Simulation summary

orthorhombic ordered WGe0.6Si1.4 in Fmm2, No. 42, uniaxial strain ∥ [100]: +2%, transverse dimensions constant; AM05; density of electronic states g(E) within roughly 0.4 eV on either side of the Fermi level 0.176 states/eV per atom
hexagonal Sn4Li9 in P63/mmc, No. 194; r²SCAN; density of electronic states g(E) within roughly 0.4 eV on either side of the Fermi level 0.218 states/eV per atom
rhombohedral Ca2Si3C in R32, No. 155, uniaxial [1-100] strain of +2.4%; r²SCAN; density of electronic states g(E) within roughly 0.4 eV on either side of the Fermi level 0.253 states/eV per atom
trigonal HgPt2Te3 in P-3m1, No. 164; GGA-PBE; density of electronic states g(E) within roughly 0.4 eV on either side of the Fermi level 0.246 states/eV per atom
monoclinic PdCo2RuSi8 in P2/m, No. 10; GGA-PBEsol; density of electronic states g(E) within roughly 0.4 eV on either side of the Fermi level 0.343 states/eV per atom
monoclinic CuMg3O4 in Cm, No. 8; GGA-PBEsol; density of electronic states g(E) within roughly 0.4 eV on either side of the Fermi level 0.242 states/eV per atom
AlB6N4P3 in Cm; GGA-PBEsol (remark: doubtful); density of electronic states g(E) within roughly 0.4 eV on either side of the Fermi level 0.096 states/eV per atom
LiFe6SnGe3 in R3m, -1.6% biaxial strain in the (0001) plane; MS2; density of electronic states g(E) within roughly 0.4 eV on either side of the Fermi level 0.500 states/eV per atom; DOS spin polarization near EF -50.30 %; largest atomic spin magnetic moment 1.663 μ_B
orthorhombic VHfO4 in Pmc21, No. 26, uniaxial [001] strain of +0.5%; LDA; density of electronic states g(E) within roughly 0.4 eV on either side of the Fermi level 0.299 states/eV per atom; largest atomic spin magnetic moment 0.797 μ_B
orthorhombic ordered Hf0.25Ti0.75Si2 in C222, No. 21; GGA-PBE; density of electronic states g(E) within roughly 0.4 eV on either side of the Fermi level 0.354 states/eV per atom
cubic TaZr3Ba4O12 in Im-3m, No. 229; GGA-PBE; density of electronic states g(E) within roughly 0.4 eV on either side of the Fermi level 0.149 states/eV per atom
trigonal Zn4CuMgO6 in P3m1, No. 156, +3% biaxial strain parallel to (0001), zero out-of-plane strain; GGA-PBE (remark: doubtful: the average over energy may be far from the value at the Fermi level itself, and can even change the other way); density of electronic states g(E) within roughly 0.4 eV on either side of the Fermi level 0.253 states/eV per atom
rhombohedral InCuI4 in R-3m, No. 166; optB88-vdW; density of electronic states g(E) within roughly 0.4 eV on either side of the Fermi level 0.856 states/eV per atom
trigonal ordered W0.5Mo0.5Al5 in P312, No. 149; MS2; density of electronic states g(E) within roughly 0.4 eV on either side of the Fermi level 0.174 states/eV per atom
tetragonal CuMgO2 in P4mm, No. 99, at the lattice parameters of MgSnO2; LDA (remark: doubtful); density of electronic states g(E) within roughly 0.4 eV on either side of the Fermi level 0.337 states/eV per atom
tetragonal Al7NiPt2Ru4 in P4mm, No. 99, uniaxial [110] strain of -1.6%; WC; density of electronic states g(E) within roughly 0.4 eV on either side of the Fermi level 0.448 states/eV per atom
monoclinic RuTiO4 in P21/c, No. 14, applied [001]–[010] shear of +2.25%; GGA-PBEsol; density of electronic states g(E) within roughly 0.4 eV on either side of the Fermi level 0.649 states/eV per atom; DOS spin polarization near EF -12.66 %; largest atomic spin magnetic moment 0.360 μ_B; E(ε) − E(0) 1.895 meV per atom; shearing stress (τ) 2.846 GPa
orthorhombic Hg4Zn4CuCo in Cmm2, No. 35, uniaxial [100] strain of -3.6%; GGA-PBE; density of electronic states g(E) within roughly 0.4 eV on either side of the Fermi level 0.296 states/eV per atom; E(ε) − E(0) 5.826 meV per atom; longitudinal stress in uniaxial tension (+) or compression (−) -2.646 GPa
MnAl in Pm-3m; LDA (remark: not the ground state; doubtful); density of electronic states g(E) within roughly 0.4 eV on either side of the Fermi level 1.823 states/eV per atom
orthorhombic NbHfN2 in Imma, No. 74, 5 GPa; GGA-PBE; density of electronic states g(E) within roughly 0.4 eV on either side of the Fermi level 0.356 states/eV per atom
monoclinic PtSn2TiS8 in P2/m, No. 10, uniaxial [100] strain of -0.75%; LDA; density of electronic states g(E) within roughly 0.4 eV on either side of the Fermi level 0.190 states/eV per atom
tetragonal Nb2CN in P4/mmm, No. 123; GGA-PBE; density of electronic states g(E) within roughly 0.4 eV on either side of the Fermi level 0.430 states/eV per atom
orthorhombic Fe2BaP2I2 in Immm, No. 71, ↑↓↑↓ spin stacking of (001) planes; GGA-PBE; density of electronic states g(E) within roughly 0.4 eV on either side of the Fermi level 0.529 states/eV per atom; largest atomic spin magnetic moment 1.238 μ_B
monoclinic PdMgTe4 in P21/c, No. 14; GGA-PBEsol; density of electronic states g(E) within roughly 0.4 eV on either side of the Fermi level 0.460 states/eV per atom
monoclinic SnZnPd2La2 in Pc, No. 7, ε_biax = -2.4% in the (100) plane; GGA-PBEsol; density of electronic states g(E) within roughly 0.4 eV on either side of the Fermi level 0.697 states/eV per atom; E(ε) − E(0) 5.602 meV per atom; average in-plane stress (tensile positive) -1.768 GPa
trigonal Cr7WN8 in P3m1, No. 156; GGA-PBEsol; density of electronic states g(E) within roughly 0.4 eV on either side of the Fermi level 0.640 states/eV per atom
wurtzite MnO, ↑↓↑↓ spin stacking of (0001) planes; GGA-PBEsol (remark: doubtful); density of electronic states g(E) within roughly 0.4 eV on either side of the Fermi level 0.086 states/eV per atom
infinite-layer FeSrO2, NM calculation; PBE+U (remark: doubtful: the cell isn't fully relaxed); density of electronic states g(E) within roughly 0.4 eV on either side of the Fermi level 1.017 states/eV per atom; ΔE relative to the FM-initialized calculation 3479 meV per Fe atom
Co2Ge in Pnma; LDA (VWN); density of electronic states g(E) within roughly 0.4 eV on either side of the Fermi level 1.112 states/eV per atom; DOS spin polarization near EF -12.06 %; largest atomic spin magnetic moment 0.373 μ_B
rhombohedral Sn3Si4C3Ge4 in R3m, No. 160, 6 GPa; r²SCAN; density of electronic states g(E) within roughly 0.4 eV on either side of the Fermi level 0.274 states/eV per atom
hexagonal Sn6Mn6Sc in P6/mmm, No. 191, FM spin arrangement; GGA-PBEsol; density of electronic states g(E) within roughly 0.4 eV on either side of the Fermi level 0.536 states/eV per atom; DOS spin polarization near EF -16.12 %; largest atomic spin magnetic moment 2.259 μ_B [experimental value: Sn6Mn6Sc (P6/mmm): ordered moment 2.19 μB (for Mn, 2 K, neutron diffraction)]
trigonal Cu5Co6Ru3 in P3m1, No. 156; GGA-PBE; density of electronic states g(E) within roughly 0.4 eV on either side of the Fermi level 0.973 states/eV per atom; DOS spin polarization near EF -20.86 %; largest atomic spin magnetic moment 1.672 μ_B